First-principles data

r2SCAN meta-GGA run on Ba3Hf3AsP5 [#8] finished: mean bond length at the As site for 3-fold coordination = 2.766 angstrom, mean bond length at the P site for 3-fold coordination = 2.686 angstrom
r2SCAN meta-GGA run on defect chalcopyrite CoGa2S4, Co-site In, doped with 12.5% indium finished: a-axis length = 5.308 angstrom, lattice parameter c = 10.39 angstrom, mean dopant-site bond length (CN = 4) = 2.469 angstrom, relative change in volume per atom = 1.138 %
r2SCAN meta-GGA run on reidite (ZrSiO4) [I41/a], In substituting for Si, 1 in 10 finished: a-axis length = 4.791 angstrom, lattice parameter c = 10.55 angstrom, mean dopant-site bond length (CN = 4) = 2.014 angstrom, relative change in volume per atom = 2.401 %
HSEsol run on Ta5W4Ru, (110) slab, thickness t ≈ 9 Å finished: calculated band-gap energy = 0.00 eV
PET-OMat-S (machine-learned potential) run on B-Ta2O5, Ta-site Sb, 1/8 substitution finished: substitution energy E_sub = 5.46 eV
r2SCAN meta-GGA run on MoRh2 [#63], neutral O interstitial defect, periodic cell with 36 atoms finished: maximum atomic displacement in the host lattice = 0.234 angstrom
SevenNet-l3i5 (machine-learned potential) run on BaTiO3 [#38], neutral missing Ba atom, 30-atom supercell, referenced to the pure elements finished: E_f = 8.53 eV
GGA-PBEsol run on YSc3Ni4 [#166], (10-10) facet, 3.8 Å thick finished: WF = 2.73 eV
WC run on PtAu [Cmmm], (100) surface, 9.7 Å film (remark: doubtful: it includes the strain energy of another functional's geometry) finished: surface energy γ = 2.02 J/m2
r2SCAN meta-GGA run on sillimanite (Al2SiO5), Al-site Ni (6-fold site), 1/8 substitution (remark: doubtful) finished: calculated max. energy gap near E_F = 2.291 eV, calculated HOMO-LUMO gap = 0.225 eV [measured: undoped Al2SiO5 (Pnma): band gap = 9.1 eV (single crystal, XPS valence edge plus core-level electron energy loss onset)]
DFT-LDA run on ZnPS3 [#148], two-dimensional (2D) nanosheet, 4-layer finished: calculated lowest direct band-gap energy E_dir = 2.394 eV
HSE06 hybrid DFT run on Fe5Ir7 [#65] (remark: not the ground state) finished: calculated band-gap energy = 0.00 eV
GGA-PBEsol run on VMnFeCo [#216], (110) facet, 4.0 Å thick (remark: doubtful) finished: N(E) within ~0.2 eV of E_F = 1.139 states/eV per atom, electron spin polarization in an energy window around E_F = -29.17 %, largest on-site spin moment = 2.718 μ_B
HSE12 run on TiCu2 [#194], (10-10) facet, 12.5 Å thick finished: total magnetic moment per atom = 0.67 μB/atom
r2SCAN meta-GGA run on NiSiO3 [#15] finished: total magnetic moment per atom = 0.40 μB/atom
DFT-LDA run on PtTeSe4 [#12] finished: cell volume per atom = 22.7 Å3/atom
DFT-LDA run on NbSn2S6 [#12], two-dimensional (2D) nanosheet, 2-layer finished: WF = 5.98 eV
WC run on V2AuS4 [#44], (100) facet, 7.8 Å thick finished: WF = 4.77 eV
HSE06 hybrid DFT run on CsPbTlCl6 [#149] finished: formation energy per atom = -1.23 eV/atom
MGGAC run on Pd4AuCu [#123], (101) facet, 10.7 Å thick finished: N(E) within ~0.2 eV of E_F = 1.123 states/eV per atom
r2SCAN meta-GGA run on In2PAs [#123], As-site Se, 1/8 substitution finished: a-axis length = 3.957 angstrom, lattice parameter c = 5.604 angstrom, mean dopant-site bond length (CN = 6) = 2.837 angstrom, relative change in volume per atom = 0.547 %
r2SCAN meta-GGA run on Sn3PbSe2Te2 [#42] finished: cell volume per atom = 31.4 Å3/atom
r2SCAN meta-GGA run on MgH6Cu3O6Cl2 [P-3m1] finished: a-axis length = 6.230 angstrom, lattice parameter c = 5.776 angstrom [measured: a = 6.273, c = 5.747 Å (293 K, diffraction)]
HISS run on TlHClBr [#8], (010) facet, 10.0 Å thick finished: calculated band-gap energy = 4.81 eV